First-principles data

With r²SCAN+D4, we obtain for BaSn2S5 (Pccn) an atomic volume of 25.5 Å³/atom. In experiments on it, the volume is 25.21 Å³/atom (293 K, diffraction).

Calculations on hexagonal WC with HSE06+D3 yield an atomic volume of 10.1 Å³/atom. When WC (P-6m2) is measured, the volume is 10.38 Å³/atom (diffraction).

With rVV10, we obtain for Os2Si3 (Pbcn) an atomic volume of 14.6 Å³/atom. In the lab, it shows a volume of 13.74 Å³/atom (diffraction).

Calculations on Ba4Ag3Ge20 (Pm-3n) with DFT (LDA) yield an atomic volume of 22.6 Å³/atom. In experiments on Ba4Ag3Ge20 (Pm-3n), the volume is 23.59 Å³/atom (diffraction).

With DFT (LDA), we obtain for Al3SrLiN4 (P-1, triclinic) an atomic volume of 11.1 Å³/atom.

Calculations on Ru3Ba4O10 (Cmce, orthorhombic) with vdW-DF2 yield an atomic volume of 16.0 Å³/atom.

Calculations on Ni3Ce7 (P63mc, hexagonal) with vdW-DF-cx (remark: it relaxed far from the starting structure) yield an atomic volume of 22.2 Å³/atom.

With DFT (PBEsol), we obtain for defect chalcopyrite Ga2HgS4 (I-4, tetragonal) an atomic volume of 22.2 Å³/atom. Measurements on it find a volume of 22.21 Å³/atom (diffraction).